ordered K<sub>0.5</sub>Na<sub>0.5</sub>Cl in P-3m1, (0001) biaxial strain, ε = -0.75%
functional: PET-OMat-S (machine-learned potential)
strain energy per atom: 0.391 meV atom⁻¹
⟨σ<sub>∥</sub>⟩ (tension positive): -0.310 GPa

SnVTe<sub>4</sub> in P3m1
functional: DFT (LDA)
N(E) within ~0.2 eV of E<sub>F</sub>: 0.793 states/eV per atom
DOS spin polarization near E<sub>F</sub>: 53.91 %
highest spin magnetic moment among all atomic sites: 1.493 μ_B

GaAl2As3 in I-4m2
functional: MACE-MPA-0 (machine-learned potential)
atomic volume: 23 Å³/atom

ordered Hf<sub>0.5</sub>Ti<sub>0.5</sub>Si<sub>2</sub> in F222, uniaxial strain ε = +1% along [001]
functional: MACE-MPA-0 (machine-learned potential)
atomic volume: 15 Å³/atom

CuAu-I ordered In<sub>0.5</sub>Ga<sub>0.5</sub>As
functional: MACE-MPA-0 (machine-learned potential)
atomic volume: 27 Å³/atom

BAl<sub>2</sub>N<sub>3</sub> in P3m1
functional: DFT (r2SCAN)
atomic volume: 9 Å³/atom

Rh2O3(II)-type diindium trioxide
functional: DFT (PBEsol)
atomic volume: 12 Å³/atom
measured: In2O3 (R-3c): volume 12.61 Å³/atom (diffraction)

NiCoK<sub>2</sub>F<sub>6</sub> in Fm-3m
functional: PBE+U
magnetization M: 0.1 μ_B/atom

B<sub>3</sub>BiAsSb in P3m1
functional: PET-OMat-S (machine-learned potential)
incompressibility: 97 GPa

AlCr<sub>3</sub>B<sub>4</sub> in Pmmm
functional: DFT (r2SCAN)
N(E) within ~0.2 eV of E<sub>F</sub>: 0.404 states/eV per atom

PtNi<sub>3</sub>Si<sub>4</sub> in Pm, [100], [010] shear strain component = +6.75%
functional: DFT (LDA)
N(E) within ~0.2 eV of E<sub>F</sub>: 0.309 states/eV per atom

GaAlAsP in Pm
functional: HSE06@PBE
calculated band gap: 1.9 eV

orthorhombic tridymite (SiO2) in C2221, -2% uniaxial strain along [001]
functional: HSE06@PBE
calculated band gap: 7.4 eV
measured: unstrained SiO2 (amorphous, fused silica): band gap 9.0 eV (298 K)

ordered NiGe<sub>0.5</sub>Si<sub>0.5</sub> in P2<sub>1</sub>/m
functional: DFT (PBE)
atomic volume: 13 Å³/atom

AgI in F-43m, started as I-4m2
functional: DFT (LDA)
calculated band gap: 1.0 eV
measured: band gap 2.8 eV (zincblende)

h-tungstia in P6/mmm, P = 8 GPa
functional: SCAN
atomic volume: 14 Å³/atom
measured: WO3 (P6/mmm) at ambient pressure: volume 14.99 Å³/atom (diffraction)

W2Mo2S3Se5 in P3m1, -3% biaxial strain in the (0001) plane, other dimensions held
functional: PBE+D3(BJ)
average nearest-neighbor distance ⟨d<sub>NN</sub>⟩: 2.450 Å
shortest bond length from W to its first coordination sphere: 2.395 Å
longest W bond length in the first coordination shell: 2.518 Å

PdMn<sub>2</sub>SSe<sub>2</sub> in P3m1, in the unit cell of Mn<sub>2</sub>NiSSe<sub>2</sub>
functional: DFT (PBE)
magnetization M: 1.3 μ_B/atom

Pt<sub>2</sub>Pd<sub>2</sub>GeSi in P-6m2
functional: DFT (PBE)
remark: doubtful: it includes the strain energy of another functional's geometry
ΔH<sub>f</sub>: -0.3 eV atom⁻¹

TiSnSr<sub>2</sub>O<sub>6</sub> in Fm-3m, P = 15 GPa
functional: rigid-ion Morse (force field)
atomic volume: 12 Å³/atom

Ta4VCr2N7 in C2/m
functional: DFT (r2SCAN)
N(E) within ~0.4 eV of E<sub>F</sub>: 0.359 states/eV per atom
DOS spin polarization near E<sub>F</sub>: 15.62 %
highest spin magnetic moment among all atomic sites: 2.278 μ_B

ordered W<sub>0.5</sub>Mo<sub>0.5</sub>S<sub>2</sub> in P-3m1
functional: PBE+D3(BJ)
lattice parameter a: 3.151 Å
c-axis lattice parameter: 24.19 Å
density ρ: 6.516 g cm⁻³
average nearest-neighbor distance ⟨d<sub>NN</sub>⟩: 2.403 Å

ordered Sc<sub>0.5</sub>Ga<sub>0.5</sub>N in Fd-3m
functional: PBE0
calculated band gap: 3.3 eV

FeTiLa<sub>2</sub>O<sub>6</sub> in P4/mmm
functional: optB88-vdW
N(E) within ~0.2 eV of E<sub>F</sub>: 0.324 states/eV per atom
DOS spin polarization near E<sub>F</sub>: -41.88 %
highest spin magnetic moment among all atomic sites: 2.888 μ_B